Calculated properties

Calculations on 1T-ZrS2 with r2SCAN0 yield a formation energy per atom of -1.90 eV/atom. When it is measured, the formation enthalpy is -576.9 kJ/mol, or -1.993 eV per atom (at 298 K). With rev-vdW-DF2, we obtain for MgFe2O4 (Imma) (remark: without LO-TO splitting) an ω_max(Γ) of 617 1/cm. With HSEsol, we obtain for BaV6O11 (P6_3/mmc, No. 194) a computed minimum vertical gap between the valence and conduction bands of 1.52 eV. Calculations on MoPt (Pmma) with PET-OMATPES (a learned potential that was trained on r2SCAN), at its own relaxed structure and not DFT's yield a V/N of 15.2 Å³ per atom. Calculations on CsSmCdSe3 (Cmcm, No. 63) with revTPSS yield a V/N of 32.7 Å³ per atom. In the lab, it shows a volume of 31.66 Å³/atom (153 K, diffraction). With DD-r2SCANH with spin-orbit coupling, we obtain for CsB3O5 (P212121) (on the r2SCAN structure) a computed E_gap of 9.67 eV. As measured, it has an optical gap of 7.42 eV (absorption edge). With vdW-DF2, we obtain for bcc Na a V/N of 35.5 Å³ per atom. Measurements on it find a volume of 39.49 Å³/atom (293 K, diffraction). With r2SCAN+D3, we obtain for bixbyite In2O3 (Ia-3, No. 206) a V/N of 13.0 Å³ per atom. In the lab, it shows a volume of 12.94 Å³/atom (diffraction). Calculations on TmPt2 (Fd-3m, No. 227) with PBEsol (remark: 4f moments left out) yield a magnetic moment per atom of 0.00 Bohr magnetons per atom. With LC-ωPBE, we obtain for CsDyZnTe3 (Cmcm) (on the r2SCAN+rVV10 structure) (remark: 4f levels left out) a computed minimum vertical gap between the valence and conduction bands of 6.40 eV. Measurements on CsDyZnTe3 (Cmcm) find a band gap of 2.12 eV (orthorhombic, approximate). Calculations on monoclinic TaNi3 with PET-OMATPES (a learned potential that was trained on r2SCAN), at its own relaxed structure and not DFT's yield a V/N of 12.0 Å³ per atom. In the lab, TaNi3 (Pmmn) shows a volume of 12.34 Å³/atom (diffraction). Calculations on Fe3P (I-4, No. 82) with RPBE yield a V/N of 11.5 Å³ per atom. Calculations on RhGe (Pnma, No. 62) with r2SCAN+D3 yield a V/N of 14.8 Å³ per atom. As measured, it has a volume of 15.01 Å³/atom (diffraction). With r2SCAN with independent particles and HSE06's gap, where absorption reaches 1 per μm, we obtain for Na3VB6O13 (P2_12_12_1, No. 19) (geometry: r2SCAN) a computed optical band gap of 5.17 eV. Calculations on WAl4 (Cm, No. 8) with B3LYP yield a lattice parameter along the a axis of 5.290 angstrom, a b-axis length of 17.966 angstrom, a length of lattice vector c of 5.265 angstrom and a lattice angle β of 100.31 °. With r2SCAN0, we obtain for MgGa2S4 (C2/c, No. 15) a formation energy per atom of -1.16 eV/atom. With LAK, we obtain for Heusler Ru2MnGa (Fm-3m) a lattice parameter along the a axis of 6.060 angstrom. In the lab, it shows a = 5.992 Å (L21, 298 K). With revPBE+D3, we obtain for alpha-Bi2Mo3O12 (remark: D3 may have made this false; it relaxed far from the starting structure) an electronic dielectric constant of 5.27. With r2SCANh, we obtain for alpha-CaF2 a θ_D of 522 K. In experiments on it, the Debye temperature is 474 K (from Debye-type fit to thermal expansion). Calculations on NaFeO2 (Pna2_1, No. 33) with AM05 yield a Fe spin moment of 3.13 μ_B. As measured, it has an ordered moment of 4.2 μB (β, for Fe, 290 K). With r2SCAN+D3, we obtain for Ti2SnC MAX phase (P63/mmc) a bulk modulus K of 153 GPa. Experiment gives Ti2SnC (P63/mmc) a bulk modulus of 152 GPa (MAX phase). With PBE, we obtain for Ba3Dy2P4S16 (Pbcn) a V/N of 25.9 Å³ per atom. Experimentally, it has a volume of 24.72 Å³/atom (293 K, diffraction). Calculations on cubic Laves phase NbCo2 with r2SCANh yield a Nb spin moment of 0.24 μ_B and a Co spin moment of 1.76 μ_B. Calculations on spinel CdCr2Se4 (Fd-3m, No. 227) with vdW-DF3-opt2 yield a single-crystal elastic constant C33 of 92.6 GPa, a single-crystal elastic constant C44 of 32.8 GPa and a single-crystal elastic constant C66 of 32.8 GPa.